compound; space group; system; method; remark; result; experiment
C3 Ta1 Ti1 W1; C2/m; -; PET-OMat-S (machine-learned potential); -; incompressibility 302 GPa; -
WMoO6; P4/mmm; at 2.5 GPa; PBEsol; -; cell volume per atom 13.6 A^3/atom; -
S1 Se1 Sn1; P3m1; biaxially strained by -1.6% in the (0001) plane; SevenNet-0+D3(BJ) (machine-learned potential); -; "strain energy per atom 4.362 meV per atom; mean in-plane stress (negative in compression) -1.893 GPa"; -
WC-type NbN; -; -; PBE; -; cell volume per atom 10.9 A^3/atom; volume 10.44 Å³/atom (diffraction)
A15 V3Si; Pm-3n; biaxially strained by -1% in the (001) plane; PBE; -; cell volume per atom 12.9 A^3/atom; unstrained V3Si (Pm-3n): volume 13.15 Å³/atom (diffraction)
Al4 As3 Ga2 Sb3; Cm; biaxially strained by +1.5% in the (100) plane; PET-OMAD-S (machine-learned potential); -; "strain energy per atom 2.867 meV per atom; mean in-plane stress (negative in compression) 1.176 GPa"; -
Al1 B3 N2 P2; Cm; -; r2SCAN+D3(BJ); -; D(E) averaged from about 0.2 eV below to about 0.2 eV above E_F 0.161 states/eV per atom; -
Ag1 Au4 Pd1; P-6m2; -; PBE; -; formation energy 0.00 eV atom⁻¹; -
rutile TaO2; P42/mnm; -; SevenNet-0 (machine-learned potential); without LO-TO splitting; highest Γ-point phonon frequency 606 cm^-1; -
ordered Sn0.125Ge0.125Si0.75; P1; P1 ordered phase, 56% dissimilar pairs; GFN1-xTB (tight binding); -; cell volume per atom 23.3 A^3/atom; -
FePTe3; -; sheet, +2% uniaxial strain in its plane, at right angles to a shortest lattice vector; WC; -; work function Φ 4.68 eV; -
Bi2 Cr1 V1; P-3m1; -; PBE; -; magnetization M 1.25 Bohr magnetons per atom; -
Ga1 O3 Sc1; R32; -; SevenNet-l3i5 (machine-learned potential); without LO-TO splitting; highest Γ-point phonon frequency 630 cm^-1; -
As3 In6 P1 Sb2; Cm; -; PBEsol; -; formation energy -0.02 eV atom⁻¹; -
Al2 Hf1 O6 Pb1; I-42m; -; HSE06@PBE; -; theoretical VBM–CBM gap 3.74 eV; -
parkerite-type Ni3Bi2S2; -; -; PBE; -; "lattice parameter a 11.15 angstrom; lattice parameter b 8.129 angstrom; unit-cell edge length c 8.019 angstrom; density 8.341 g/cm³; mean nearest-neighbor separation 2.346 angstrom; lattice angle β of the conventional cell 133.9 deg"; "a = 11.066, b = 8.085, c = 7.965 Å (powder and single-crystal X-ray diffraction, on the paper's own axes); Ni3Bi2S2 (parkerite, Pmc21): density 8.4 g/cm³"
Co3 Cu4; R-3m; -; LDA; -; magnetization M 0.59 Bohr magnetons per atom; -
MgZnO2; C2/m; -1.5% biaxial strain in the (001) plane; PBEsol; -; "lattice parameter a 9.802 angstrom; lattice parameter b 2.957 angstrom; unit-cell edge length c 5.240 angstrom; density 5.395 g/cm³; mean nearest-neighbor separation 2.089 angstrom; shortest Mg–X distance (X in the first shell) 2.079 angstrom"; -
rhombohedral BaTiO3; R3m; biaxially strained by +2% in the (0001) plane, cell otherwise fixed; GW (G0W0 from LDA); -; theoretical E_g (direct) 4.707 eV; unstrained BaTiO3 (P4mm): smallest direct gap 3.05 eV (298 K, optical absorption)
Ge2 O6 Sc1 Ta1; Fm-3m; -; PBE; -; effective mass of electrons 0.29 mₑ; -
wurtzite BP; -; -; LDA; -; incompressibility 173 GPa; BP (F-43m): bulk modulus 173 GPa
Ba2LaCu3O7; Pmmm; +1.5% biaxial strain in the (001) plane; PBE; -; "lattice parameter a 3.971 angstrom; lattice parameter b 4.044 angstrom; unit-cell edge length c 11.78 angstrom; density 6.289 g/cm³; mean nearest-neighbor separation 2.150 angstrom; shortest Cu–X distance (X in the first shell) 1.869 angstrom"; Ba2LaCu3O7 (Pmmm): a = 3.897, b = 3.934, c = 11.791 Å (X-ray powder diffraction, on the paper's own axes)
C2 Co1 Fe1 Lu2; Pmmm; biaxially strained by -1.2% in the (100) plane; PBEsol; -; "largest Fe–ligand distance in the first coordination shell 1.780 angstrom; lattice strain perpendicular to the (100) planes 0.379 %"; -
Ni1 W3; Fm-3m; -; PBEsol; -; incompressibility 289 GPa; -
ordered Hg0.25Zn0.75S0.5Se0.5; P3m1; -; PBE+D4; -; incompressibility 63 GPa; -
PbTi2ZrS6; P4/mmm; -; r2SCAN; doubtful; D(E) averaged from about 0.2 eV below to about 0.2 eV above E_F 0.478 states/eV per atom; -
N2 Si1 Zn1; P-6m2; -; r2SCAN; -; "D(E) averaged from about 0.2 eV below to about 0.2 eV above E_F 0.254 states/eV per atom; average electron speed at the Fermi level 5.160 10⁵ m/s"; -
Ba1 Cr1 O4 Sr1; Pna21; -; PBE+U; -; "lattice parameter a 7.393 angstrom; lattice parameter b 10.91 angstrom; unit-cell edge length c 5.894 angstrom"; -
Al1 Ga3 In2 P6; Cm; uniaxially strained by +1.5% along [010]; PBE0@PBE; -; theoretical VBM–CBM gap 2.60 eV; -
ordered SnS0.2Se0.4Te0.4; Imm2; biaxially strained by +3% in the (100) plane, cell otherwise fixed; PBE; -; "strain energy per atom 11.26 meV per atom; mean in-plane stress (negative in compression) 1.786 GPa"; -
Mn2 Ni1; I4/mmm; -; PET-OMat-S (machine-learned potential); not the ground state; lowest optical phonon frequency at Γ (imaginary shown as negative) 143.2 cm^-1; -
Br3 Li6 N1; Fm-3m; under 16 GPa pressure; GW (G0W0 from PBE); -; theoretical VBM–CBM gap 3.69 eV; -